ordered Mg₀.₂₅Cd₀.₇₅S₀.₇₅Se₀.₂₅ (P3m1) (P = 3 GPa) was studied in SCAN, where its V/N equals 24.3 Å3/atom.

Within rev-vdW-DF2, Ba1 F6 Te1 (C2/m) (keeping the SrTeF₆ lattice) (remark: doubtful: a control may not isolate what it is meant to, or may not be quite as described) is found to have a calculated band-gap energy of 4.21 eV.

Zr₃C₂ (zirconium carbide) (R3̄m) was studied in HSE06, where its calculated band-gap energy equals 0.00 eV.

the Y-Zr-Ag compound YZrAg₄ (Cmmm) was studied in r2SCAN, where its EPC constant λ equals 0.173 and its electron mean free path λ (300 K) equals 12.03 nm.

Cr1 F6 Ge1 In1 (P3) (-0.75% uniaxial strain parallel to [112̄0]) was studied in PBEsol+DMFT, where its calculated band-gap energy equals 2.33 eV.

Hf₂Ge (hafnium germanide) (I4/mcm) ((001) biaxial strain, ε = -1%) was studied in r2SCAN (remark: without LO-TO splitting), where its highest Γ-point phonon frequency equals 253 cm⁻¹.

Within PBEsol, ordered CsSnP₀.₅Sb₀.₅ (P3m1) is found to have a directional harmonic mean hole mass ⟨1/m_h*⟩⁻¹ of 0.367 m₀, a VRH shear modulus G of 14.66 GPa, a VRH Young's modulus of 36.90 GPa, an elastic stiffness constant C11 of 43.76 GPa and an elastic stiffness constant C12 of 18.11 GPa.

Within HSE06, RbNa₄AuP₂ (rubidium sodium gold phosphide) (R3̄m) is found to have an E_f of -0.46 eV atom⁻¹.

ordered Zr₀.₅Ti₀.₅W₂ (F4̄3m) was studied in r2SCAN, where its density of states N(E) averaged over approximately E_F ± 0.2 eV equals 0.400 states/eV per atom, its free-carrier plasma energy averaged over all directions equals 4.564 eV and its bulk resistivity × MFP, directional mean equals 16.15 10⁻¹⁶ Ω m².

the Ti-Mo-Al compound Ti₃MoAl₂ (P3̄m1) was studied in HSE06 (remark: doubtful: it includes the strain energy of another functional's geometry), where its E_f equals -0.44 eV atom⁻¹.

the Nb-Ru-Ni-Sn compound Nb₂RuNiSn₂ (I4̄2d) was studied in PBEsol, where its lowest zone-center optical phonon frequency (negative if imaginary) equals 96.04 cm⁻¹.

Within PET-OMat-S (machine-learned potential), La3 Sb2 Te1 (P3̄m1) is found to have an elastic stiffness constant C44 of 41.89 GPa, a ν_H of 0.280, a longitudinal wave speed c_L in a polycrystal of 3.725 km s⁻¹, a shear sound speed (polycrystalline) of 2.059 km s⁻¹ and a θ_D from elastic constants of 209.2 K.

Within AM05, MgCdZn₄Te₆ (magnesium cadmium zinc telluride) (Pmm2) (remark: doubtful: it includes the strain energy of another functional's geometry) is found to have an E_f of -0.47 eV atom⁻¹.

barium triselenide (BaSe₃) (C2/m) was studied in mBEEF, where its V/N equals 30.3 Å3/atom. Experiment gives BaSe3 (P-421m) a volume of 28.15 Å³/atom (diffraction).

Al3NPAs (Imm2) (+1% uniaxial strain along [010]) was studied in PBEsol, where its lowest zone-center optical phonon frequency (negative if imaginary) equals 96.89 cm⁻¹, its isotropic average of the lattice thermal conductivity tensor at room temperature equals 19.10 W/(m K) and its κ_l,avg (300 K, no isotope scattering) equals 19.10 W/(m K).

Within HSE12s, SrIrSi (strontium iridium silicide) (P4/nmm) is found to have a density of states N(E) averaged over approximately E_F ± 0.2 eV of 0.411 states/eV per atom.

Be4 O3 Se1 (P4̄3m) was studied in LDA, where its calculated band-gap energy equals 1.27 eV.

Cd5 Hg2 S6 Se1 (Imm2) (+2% uniaxial strain parallel to [100]) was studied in r2SCAN, where its total energy per atom referenced to zero strain equals 1.463 meV/atom and its longitudinal stress in uniaxial tension (+) or compression (−) equals 0.900 GPa.

Within BLYP, the Au-Ag-Zn compound Au₂AgZn (P4/mmm) (P = 12 GPa) (remark: doubtful: it relaxed to a cell whose proportions differ from the given one's by over 8%; without LO-TO splitting) is found to have a highest Γ-point phonon frequency of 193 cm⁻¹.

η-Ti₃N₂ was studied in revTPSS, where its calculated band-gap energy equals 0.00 eV.

Within HSE06, ordered Ba₀.₂₅Sr₀.₇₅NiSi (I4mm) ((100) biaxial strain, ε = +0.75%) is found to have a calculated band-gap energy of 0.00 eV.

Within HSE06, Ac1 La1 S3 Se1 Tl2 (Pm) is found to have an E_f of -1.66 eV atom⁻¹.

the Zr-Ir-Co-Al compound ZrIrCoAl (F4̄3m) was studied in MN12-SX, where its calculated band-gap energy equals 0.00 eV.

Within SCAN, rubidium iodate (RbIO₃) (Pmn2₁) is found to have a calculated band-gap energy of 3.20 eV. Experimentally, RbIO3 (R3m) has a band gap of 4.0 eV (powder).